{"compound": "TaNbCN", "space_group": "No. 174", "system": "+1.5% biaxial strain in the (11-20) plane", "method": "DFT (PBE)", "theoretical electronic band gap [eV]": 0.00}
{"compound": "NbSn2S3Se3", "space_group": "P3m1", "system": "-4.5% biaxial strain in the (0001) plane", "method": "DFT (LDA)", "theoretical electronic band gap [eV]": 0.00}
{"compound": "Li2NbBiO6", "space_group": "No. 146", "system": "-0.8% uniaxial strain along [1-100]", "method": "HSE06@PBE", "theoretical electronic band gap [eV]": 2.94}
{"compound": "Ti5W3C4", "space_group": "No. 160", "system": "-0.5% biaxial strain in the (0001) plane", "method": "DFT (PBEsol)", "theoretical electronic band gap [eV]": 0.00}
{"compound": "zinc-blende GaBi", "space_group": "No. 216", "method": "hybrid DFT (HSE06)", "theoretical electronic band gap [eV]": 0.00}
{"compound": "La2O3", "space_group": "No. 191", "system": "started as P-62m", "experimental value": "La2O3 (P-3m1): band gap = 5.34 eV (optical spectra)", "method": "GW (G₀W₀@PBE)", "theoretical electronic band gap [eV]": 2.60}
{"compound": "ordered Sc0.5Al0.5N", "space_group": "No. 156", "method": "RPBE", "theoretical electronic band gap [eV]": 3.25}
{"compound": "ordered AlP0.75Sb0.25", "space_group": "No. 38", "method": "B3LYP", "theoretical electronic band gap [eV]": 1.73}
{"compound": "simple cubic Si", "system": "started as Pm-3m", "experimental value": "Si (diamond cubic, Fd-3m): band gap = 1.12 eV (300 K, absorptance spectroscopy with Tauc analysis)", "method": "DFT (LDA)", "theoretical electronic band gap [eV]": 0.00}
{"compound": "vacancy-ordered double perovskite Cs2PtCl6", "space_group": "No. 225", "experimental value": "optical gap = 2.16 eV (powder)", "method": "WC", "theoretical electronic band gap [eV]": 1.93}
{"compound": "BaCaHf2O6", "space_group": "Pmm2", "method": "HSEsol", "theoretical electronic band gap [eV]": 5.03}
{"compound": "La3Tl", "space_group": "No. 221", "system": "+1% biaxial strain in the (001) plane", "experimental value": "unstrained La3Tl (L1_2, AuCu3 type, Pm-3m): band gap = 0 eV (a metal, no gap)", "method": "DFT (PBEsol)", "theoretical electronic band gap [eV]": 0.00}
{"compound": "InGa2AlS6", "space_group": "No. 146", "method": "HSE06@PBE", "theoretical electronic band gap [eV]": 2.03}
{"compound": "ordered CaTe0.75Se0.25", "space_group": "No. 221", "method": "HSE06@PBE", "theoretical electronic band gap [eV]": 2.47}
{"compound": "BaSrTi2O6", "space_group": "Amm2", "system": "-2.4% biaxial strain in the (001) plane", "experimental value": "Ba0.5Sr0.5TiO3 (alloy, Pm-3m): optical gap = 3.2 eV (film, spin-coated at 8000 rpm on Si(100), annealed 850 C, reflectance Tauc plot)", "method": "hybrid DFT (HSE06)", "theoretical electronic band gap [eV]": 3.50}
{"compound": "rutile CrO2", "space_group": "P42/mnm", "method": "hybrid DFT (HSE06)", "theoretical electronic band gap [eV]": 0.00}
{"compound": "ScBiAl2O6", "space_group": "No. 123", "method": "WC", "theoretical electronic band gap [eV]": 2.39}
{"compound": "rhombohedral Ba2BiSbO6", "system": "-0.8% biaxial strain in the (10-10) plane", "method": "HSE06@PBE", "theoretical electronic band gap [eV]": 2.92}
{"compound": "La2Se2HI", "space_group": "Pmm2", "system": "-1% biaxial strain in the (100) plane", "method": "HSE06@PBE", "theoretical electronic band gap [eV]": 0.86}
{"compound": "Zr2TiGeO8", "space_group": "No. 8", "system": "-3.6% biaxial strain in the (010) plane", "method": "DFT (PBE)", "theoretical electronic band gap [eV]": 3.19}
{"compound": "Ge2VBiS5", "space_group": "No. 156", "method": "r²SCAN+rVV10", "remark": "doubtful: the gap is so narrow that the bands may be crossed or inverted", "theoretical electronic band gap [eV]": 0.07}
{"compound": "In2AlP2As", "space_group": "No. 8", "method": "PBE0", "theoretical electronic band gap [eV]": 2.48}
{"compound": "Y2TaNbO8", "space_group": "C2", "system": "+2.4% biaxial strain in the (010) plane, other dimensions held", "method": "DFT (PBEsol)", "theoretical electronic band gap [eV]": 3.63}
{"compound": "ZrTa2W2Cr", "space_group": "No. 12", "method": "DFT (PBE)", "theoretical electronic band gap [eV]": 0.00}
{"compound": "Al2AsPO8", "space_group": "No. 82", "method": "HSE06@PBE", "theoretical electronic band gap [eV]": 6.67}
{"compound": "La4Y2O9", "space_group": "C2/m", "method": "DFT (r2SCAN)", "theoretical electronic band gap [eV]": 4.23}
{"compound": "CdSnO2", "space_group": "P4mm", "method": "r²SCAN+D3(BJ)", "theoretical electronic band gap [eV]": 0.70}
{"compound": "WZ GaAs", "experimental value": "GaAs (phase not stated): band gap = 1.42 eV (298 K, direct, intrinsic)", "method": "GW (G₀W₀@LDA)", "theoretical electronic band gap [eV]": 0.95}
{"compound": "cubic BaZrO3", "space_group": "Pm-3m", "system": "+1% uniaxial strain along [111], other dimensions held", "experimental value": "unstrained BaZrO3 (perovskite, Pm-3m): band gap = 5.0 eV (powder, optical spectroscopy)", "method": "DFT (PBE)", "theoretical electronic band gap [eV]": 3.07}
{"compound": "thortveitite-type Mg2As2O7", "method": "GW (G₀W₀@PBE)", "theoretical electronic band gap [eV]": 5.88}
{"compound": "In5Al3P7As", "space_group": "No. 8", "method": "GLLB-SC", "theoretical electronic band gap [eV]": 2.33}
{"compound": "CuAgAl2Se4", "space_group": "No. 82", "system": "+1% biaxial strain in the (001) plane", "method": "PBE0", "theoretical electronic band gap [eV]": 2.83}